Computed values

[PET-OMAD-S (machine-learned potential)] ordered Hg0.5Zn0.5Se [P3m1]: isotropic shear modulus μ (Hill approximation) = 19.10 GPa, VRH Young's modulus = 51.34 GPa, single-crystal elastic constant C11 = 77.57 GPa, single-crystal elastic constant C12 = 43.52 GPa, single-crystal elastic constant C13 = 38.40 GPa, single-crystal elastic constant C33 = 101.1 GPa
[PBEsol] Na2O [Fm-3m]: a-axis lattice constant = 5.540 Å, density ρ = 2.421 g cm⁻³, mean NN distance = 2.399 Å, Na–neighbour distance averaged over the 4 closest atoms = 2.399 Å; vs experimental value: a = 5.55 Å (295 K), density = 2.39 g/cm³ (fluorite, X-ray)
[PBEsol] TaMoN [P3m1]: lowest ω_opt(Γ) (< 0 if imaginary) = 104.8 cm-1, phonon resistivity ρph perpendicular to c at T = 300 K = 37.38 micro-ohm cm, phonon resistivity ρph parallel to c at T = 300 K = 26.31 micro-ohm cm, electron-phonon coupling strength λ = 1.322, average distance an electron travels between collisions at 300 K = 2.197 nm
[PET-OMat-S (machine-learned potential)] gamma-TiAl [P4/mmm], +2% uniaxial strain along [110], other dimensions held: E(ε) − E(0) = 3.468 meV per atom, axial stress under uniaxial loading (tensile positive) = 3.250 GPa
[HSE06@PBE] layered RhLiO2: calculated lowest direct band-gap energy E_dir = 3.297 eV
[LDA] NaSbTe2 [R-3m]: calculated lowest direct band-gap energy E_dir = 0.985 eV; vs experimental value: NaSbTe2 (alloy, Fm-3m): band gap = 0.47 eV
[r²SCAN] Ru2AgNi [P4/mmm]: calculated VBM–CBM gap = 0.00 eV
[EAM (force field)] Co6TiTa [P-6m2]: lowest ω_opt(Γ) (< 0 if imaginary) = 97.67 cm-1
[PBEsol] zinc-blende hafnium carbide (remark: doubtful: the gap is so narrow that the bands may be inverted): CBM effective mass = 0.47 m₀
[r²SCAN] MoTiC [I41md]: formation enthalpy = -0.47 eV/atom
[PBEsol] Mg6Bi3As [Cm] (remark: doubtful: the cell and its end members may not have kept one structure): energy of mixing ΔE_mix (reference states: Mg3Bi2 and Mg3As2, both in space group P-3m1) = 23.93 meV per atom
[r²SCAN] WNbCN [P3m1]: phonon resistivity ρph perpendicular to c at T = 300 K = 28.00 micro-ohm cm, phonon resistivity ρph parallel to c at T = 300 K = 33.12 micro-ohm cm, electron-phonon coupling strength λ = 0.356, average distance an electron travels between collisions at 300 K = 7.998 nm
[LDA] Mo2WNb [Fm-3m]: calculated VBM–CBM gap = 0.00 eV
[SevenNet-l3i5 (machine-learned potential)] W3Re2 [R-3m]: single-crystal elastic constant C44 = 80.76 GPa, VRH Poisson's ratio = 0.379, isotropic aggregate VP = 4.843 km s⁻¹, polycrystalline transverse sound velocity = 2.139 km s⁻¹, Debye temperature ΘD from the average sound velocity = 287.1 K
[PBEsol] RuMoWTa [F-43m]: Debye temperature ΘD from the average sound velocity = 379.9 K
[PBE] hexagonal magnesium diboride, (11-20) in-plane biaxial strain of -0.8%: V/N = 9.5 Å^3/atom; vs experimental value: unstrained MgB2 (P6/mmm): volume = 9.68 Å³/atom (diffraction)